Simulation summary

W2Co2BAs in Pmn2_1, (100)-oriented surface, film 3.4 angstroms in thickness; MACE-MPA-0 (machine-learned potential); surface energy γ 2.24 J/m2
dimagnesium silicate in Pbam; MACE-MPA-0 (machine-learned potential); atomic volume 9.1 Å3/atom [experiment: Mg2SiO4 (Pnma): volume = 10.36 Å³/atom (295 K, diffraction)]
In2Ga2Se3Te in P1, P substituting for Se (site 1 of 3), under +1% of biaxial strain in the (100) plane (on the ordered crystal's own axes), 1 in 12; PBE+D3(BJ); calculated gap between the highest occupied and lowest unoccupied levels 0.000 eV
BST 50/50 in P4mm, N(O) (site 4 of 4), 8.33% N doping; WC; net spin magnetisation per cell 1 μB; maximum local spin moment 0.476 μB
ordered Sc0.75Al0.25N in P4/mmm, neutral V(N) (next to 6 Sc), relative to the pure elements, supercell of 32 atoms; PBEsol; ΔEf 3.99 eV
ordered Cd0.8Zn0.2Te in P1; Stillinger-Weber (force field); atomic volume 32.8 Å3/atom
B27 titanium monosilicide, (001)-oriented surface, film 9.9 angstroms in thickness; PBEsol; electron work function 4.26 eV
Ge2SiC in Pmn2_1, (100)-oriented surface, film 9.3 angstroms in thickness; optB86b-vdW; electron work function 4.65 eV